- triclinic CdSeTe7Zn7 (P1, No. 1), S substituting for Te (site 2 of 7), substitution level 1/14: HISS calculated widest gap near the Fermi level 2.229 eV, calculated gap between filled and empty levels 2.229 eV
- wurtzite-stannite Cu2GeS4Zn (Pmn2_1, No. 31), Ir substituting for Ge, substitution level 1/4: HSE12s calculated widest gap near the Fermi level 0.803 eV, calculated gap between filled and empty levels 0.803 eV, net spin moment of the cell 1 μB, largest spin moment on one atom 0.434 μB [experimental value: undoped Cu2GeS4Zn (wurtz-stannite, Pmn21): band gap = 2.25 eV (direct)]
- monoclinic Cd4HgSe8Zn3 (Cm, No. 8), neutral Cd vacancy (site 1 of 4), 32-site supercell: optB86b-vdW calculated widest gap near the Fermi level 0.508 eV, calculated gap between filled and empty levels 0.000 eV
- tetragonal Cd3HgTe4 (I-42m, No. 121), Se substituting for Te, substitution level 1/16: DD-RSH-CAM calculated widest gap near the Fermi level 1.238 eV, calculated gap between filled and empty levels 1.238 eV [experimental value: Cd0.75Hg0.25Te (alloy, F-43m): optical gap = 1.03 eV (film, electrodeposited, annealed at 300 C, optical absorption)]
- RbVOBr4 (C2), neutral Br interstitial, 28-atom cell: HISS (remark: doubtful) calculated widest gap near the Fermi level 2.062 eV
- rhombohedral MgS5SeZn5 (R3m, No. 160), neutral interstitial Se, 48-site supercell: HSE06 hybrid DFT calculated widest gap near the Fermi level 2.419 eV, calculated gap between filled and empty levels 2.419 eV
- pseudobrookite-type MgO5Ti2: M08-HX calculated widest gap near the Fermi level 8.008 eV, calculated gap between filled and empty levels 8.008 eV [experimental value: band gap = 3.6 eV (298 K)]
- triclinic CCaO3 (P-1, No. 2), neutral Ca vacancy, 30-site supercell: HSE06 hybrid DFT calculated widest gap near the Fermi level 5.831 eV, calculated gap between filled and empty levels 0.279 eV, net spin moment of the cell 2 μB, largest spin moment on one atom 0.316 μB
- tetragonal BeS4Zn3 (I-42m, No. 121), Hg substituting for Zn (site 1 of 2), substitution level 1/15: HSE06 hybrid DFT calculated widest gap near the Fermi level 3.613 eV, calculated gap between filled and empty levels 3.613 eV
- cubic PbTe2 (Pa-3, No. 205), neutral Pb vacancy, 24-site supercell: HSE06 hybrid DFT calculated widest gap near the Fermi level 0.631 eV, calculated gap between filled and empty levels 0.000 eV
- V2O5 (Fdd2), N substituting for O (site 1 of 3), 10% N: HSE06 hybrid DFT calculated widest gap near the Fermi level 2.193 eV, calculated gap between filled and empty levels 2.193 eV, net spin moment of the cell 1 μB, largest spin moment on one atom 0.658 μB [experimental value: undoped V2O5 (Pmmn): band gap = 2.2 eV (indirect)]
- rhombohedral Ag3K3Sb2 (R-3m, No. 166), Bi substituting for Sb, substitution level 1/8: r2SCAN meta-GGA calculated widest gap near the Fermi level 1.447 eV, calculated gap between filled and empty levels 1.447 eV
- monoclinic Al2Na2SSe3 (C2, No. 5), Sb substituting for S, substitution level 1/6: HSE06 hybrid DFT calculated widest gap near the Fermi level 1.574 eV, calculated gap between filled and empty levels 1.471 eV, net spin moment of the cell 1 μB, largest spin moment on one atom 0.506 μB
- monoclinic AsCaFMgO4 (C2/c, No. 15), P substituting for As, substitution level 1/4: mBJ calculated widest gap near the Fermi level 6.962 eV, calculated gap between filled and empty levels 6.962 eV
- Cs2GeAs2 (Ibam), Te substituting for As, 1 in 12: DD-PBE0 (remark: doubtful) calculated widest gap near the Fermi level 0.842 eV
- rhombohedral In2O6SnZn (R3, No. 146): HSE06 hybrid DFT calculated widest gap near the Fermi level 2.973 eV, calculated gap between filled and empty levels 2.973 eV
- rhombohedral Al7As2P5 (R3m, No. 160), neutral As vacancy (site 2 of 2), 56-site supercell: GGA-PBEsol (remark: doubtful: the moment doesn't fit the electron count, so bands are partly filled on this k-mesh) calculated widest gap near the Fermi level 0.312 eV, calculated gap between filled and empty levels 0.000 eV
- chalcopyrite AlCuSe2, C substituting for Se, 5% C doping: r2SCAN meta-GGA (remark: doubtful: the cells may be in different spin or electronic states, so their differences needn't come from the stated change) calculated widest gap near the Fermi level 1.606 eV [experimental value: undoped AlCuSe2 (I-42d): band gap = 2.61 eV (diffuse reflectance)]
- monoclinic In2Li2STe3 (C2, No. 5), Ge substituting for In, substitution level 1/8: HSE06 hybrid DFT calculated widest gap near the Fermi level 1.057 eV, calculated gap between filled and empty levels 0.000 eV
- monoclinic AsNbO4 (Pc, No. 7), P substituting for O (site 3 of 4), substitution level 1/16: GGA-PBEsol (remark: doubtful) calculated widest gap near the Fermi level 0.695 eV
- In4GaBAs6 (P1), neutral In vacancy (site 3 of 4), 36-atom cell: HSE06 hybrid DFT calculated widest gap near the Fermi level 0.315 eV, calculated gap between filled and empty levels 0.000 eV
- Hg2Zn5S6Te (R3m): HSE06 hybrid DFT calculated widest gap near the Fermi level 0.334 eV, calculated gap between filled and empty levels 0.334 eV
- chalcopyrite GeP2Zn, Be substituting for Ge, substitution level 1/10: HSE06 hybrid DFT calculated widest gap near the Fermi level 1.799 eV, calculated gap between filled and empty levels 0.000 eV [experimental value: undoped GeP2Zn (chalcopyrite, I-42d): band gap = 2.2 eV (0 K, direct)]
- trigonal InN2Sc (P3m1, No. 156), Ca substituting for Sc (site 2 of 2), substitution level 1/8: N12-SX calculated widest gap near the Fermi level 1.857 eV, calculated gap between filled and empty levels 0.000 eV, net spin moment of the cell 0.999 μB, largest spin moment on one atom 0.229 μB